{"compound": "monoclinic PtPdNi2Si4", "space_group": "Pm", "system": "-3.6% biaxial strain in the (010) plane", "method": "GGA-PBE", "atomic volume [A^3/atom]": 13.4}
{"compound": "hcp aluminum", "space_group": "P6_3/mmc", "method": "vdW-DF-C09", "atomic volume [A^3/atom]": 16.5, "experiment": "Al (Fm-3m): volume 16.60 Å³/atom (diffraction)"}
{"compound": "orthorhombic Hf3Ni2Si3", "space_group": "Cmcm", "system": "+1.2% biaxial strain in the (100) plane", "method": "GGA-PBEsol", "atomic volume [A^3/atom]": 15.1, "experiment": "unstrained Hf3Ni2Si3 (Cmcm): volume 15.35 Å³/atom (diffraction)"}
{"compound": "RuNi3Ge2Si2", "space_group": "Pm", "method": "MS2", "atomic volume [A^3/atom]": 12.8}
{"compound": "trigonal Al3N2As", "space_group": "P3m1", "method": "SevenNet-0 (machine-learned potential)", "atomic volume [A^3/atom]": 13.5}
{"compound": "CsMn2P2", "space_group": "I4/mmm", "system": "spins alternating (001) planes", "method": "GGA-PBEsol", "atomic volume [A^3/atom]": 20.4, "experiment": "CsMn2P2 (I4/mmm): volume 23.87 Å³/atom (diffraction)"}
{"compound": "wurtzite GaN", "space_group": "P63mc", "system": "+1.2% biaxial strain in the (11-20) plane", "method": "PET-OMat-S (machine-learned potential)", "atomic volume [A^3/atom]": 12.0, "experiment": "unstrained GaN (P63mc): volume 11.52 Å³/atom (diffraction)"}
{"compound": "trigonal MnPtTe2", "space_group": "P-3m1", "method": "LDA", "atomic volume [A^3/atom]": 20.1}
{"compound": "orthorhombic NaH2OCl", "space_group": "Cmcm", "method": "MACE-MPA-0+D3(BJ) (machine-learned potential)", "atomic volume [A^3/atom]": 14.1}
{"compound": "tetragonal SrAgSBr", "space_group": "P4/nmm", "method": "SevenNet-0 (machine-learned potential)", "atomic volume [A^3/atom]": 26.7}
{"compound": "CaSrTi2O6", "space_group": "Amm2", "system": "-1% biaxial strain in the (001) plane", "method": "GGA-PBEsol", "atomic volume [A^3/atom]": 11.5}
{"compound": "Ti3W2VN6", "space_group": "Amm2", "method": "GGA-PBE", "atomic volume [A^3/atom]": 9.6}
{"compound": "orthorhombic HfNb3N4", "space_group": "Imm2", "method": "r²SCAN", "atomic volume [A^3/atom]": 10.9}
{"compound": "Au3PdSn4", "space_group": "P2/m", "system": "+1% uniaxial strain along [100]", "method": "GGA-PBE", "atomic volume [A^3/atom]": 23.1}
{"compound": "monoclinic titanium orthosilicate (TiSiO4)", "space_group": "C2", "system": "+3% uniaxial strain along [001]", "method": "GGA-PBEsol", "atomic volume [A^3/atom]": 18.9}
{"compound": "trigonal Cd3ZnSe4", "space_group": "P3m1", "method": "Stillinger-Weber (force field)", "atomic volume [A^3/atom]": 26.3}
{"compound": "tetragonal CsRbOs4O12", "space_group": "I-4m2", "system": "-1% biaxial strain in the (001) plane", "method": "MACE-MPA-0 (machine-learned potential)", "atomic volume [A^3/atom]": 14.9}
{"compound": "Ac2ZnSn", "space_group": "Fm-3m", "system": "-1% biaxial strain in the (001) plane", "method": "LDA", "atomic volume [A^3/atom]": 29.8}
{"compound": "monoclinic Sr2Ta2Ir4Ga", "space_group": "C2/m", "method": "PET-MAD-S 1.6 (machine-learned potential)", "atomic volume [A^3/atom]": 22.0}
{"compound": "Ta2Nb2VMoN6", "space_group": "P-6", "method": "PET-OMAD-S (machine-learned potential)", "atomic volume [A^3/atom]": 10.8}
{"compound": "rhombohedral NbMoAl10", "space_group": "R-3", "method": "GGA-PBEsol", "atomic volume [A^3/atom]": 15.6}
{"compound": "CdAl2CSi", "space_group": "P3m1", "system": "at 3 GPa", "method": "MACE-MPA-0 (machine-learned potential)", "atomic volume [A^3/atom]": 16.9}
{"compound": "trigonal GeSc3SbS7", "space_group": "P3m1", "method": "rVV10", "atomic volume [A^3/atom]": 22.3}
{"compound": "trigonal GaAlAsSb", "space_group": "P3m1", "system": "+0.8% uniaxial strain along [0001]", "method": "PET-OMAD-S (machine-learned potential)", "atomic volume [A^3/atom]": 25.7}
{"compound": "WMo3Te8", "space_group": "Pmm2", "method": "rev-vdW-DF2", "atomic volume [A^3/atom]": 25.4}
{"compound": "orthorhombic Ag3AuCu2Sn2", "space_group": "Amm2", "system": "-0.75% biaxial strain in the (001) plane", "method": "rSCAN", "atomic volume [A^3/atom]": 17.3}
{"compound": "rhombohedral FeAlO3", "space_group": "R32", "method": "PET-OMat-S (machine-learned potential)", "atomic volume [A^3/atom]": 9.6, "experiment": "FeAlO3 (Pna21): volume 9.82 Å³/atom (30 K, diffraction)"}
{"compound": "GaAlAs2", "space_group": "Cm", "system": "+1.6% biaxial strain in the (100) plane", "method": "PET-MAD-S 1.6 (machine-learned potential)", "atomic volume [A^3/atom]": 23.5}
{"compound": "orthorhombic MnCoGe", "method": "GGA-PBE", "atomic volume [A^3/atom]": 13.0}
{"compound": "trigonal Au4Ag5Sb3", "space_group": "P3m1", "method": "vdW-DF-cx", "atomic volume [A^3/atom]": 19.6}
{"compound": "tetragonal Mn3S2Se", "space_group": "I-4m2", "system": "-2.4% biaxial strain in the (001) plane", "method": "PET-OMat-S (machine-learned potential)", "remark": "not the ground state", "atomic volume [A^3/atom]": 23.2}
{"compound": "zeta′-Au5Sn", "method": "GGA-PBE", "atomic volume [A^3/atom]": 18.9, "experiment": "volume 17.88 Å³/atom (diffraction)"}